crystal, symmetry, system, theory, remark, result, experiment
In2GaSb3, Imm2, "ε_[100] = +3.6%, uniaxial", AM05, doubtful, energy relative to the unstrained cell 7.199 meV/atom, -
AgIn, P-6m2, +2% uniaxial strain along [11-20], LDA, -, "density of states within about 0.2 eV of the Fermi level 0.283 states/eV per atom; energy relative to the unstrained cell 1.186 meV/atom; uniaxial stress, positive in tension 0.925 GPa", -
YTaO4, C2/m, -, MACE-MPA-0+D3(BJ) (machine-learned potential), -, volume 15.5 Å³ per atom, YTaO4 (P2/c): volume 12.21 Å³/atom (diffraction)
SnSi11, R3, "(0001) biaxial strain, ε = +3%", LDA, -, lattice constant a 6.888 Å; lattice constant c 18.98 Å; density 2.733 g/cm³; mean distance to the nearest neighbour 2.383 Å; shortest distance from Sn to its first shell of neighbours 2.542 Å; longest distance from Sn to its first shell of neighbours 2.578 Å, -
BaCu3Mn4O12, Im-3, -, PBE+U, -, formation energy -1.67 eV per atom, -
Föppl-structure LiO, -, "(0001) biaxial strain, ε = +0.75%", PBE0@PBE, -, calculated band gap 5.23 eV, "unstrained LiO (P63/mmc): optical gap 3.0 eV (powder, 295 K, UV/Vis diffuse reflectance)"
Mn2CdZnO4, P4/mmm, -, SevenNet-l3i5 (machine-learned potential), not the ground state, lowest optical phonon at the zone centre (negative if imaginary) 69.14 cm⁻¹, -
ZrTiVN3, P3m1, -, PBE, -, volume 10.2 Å³ per atom, -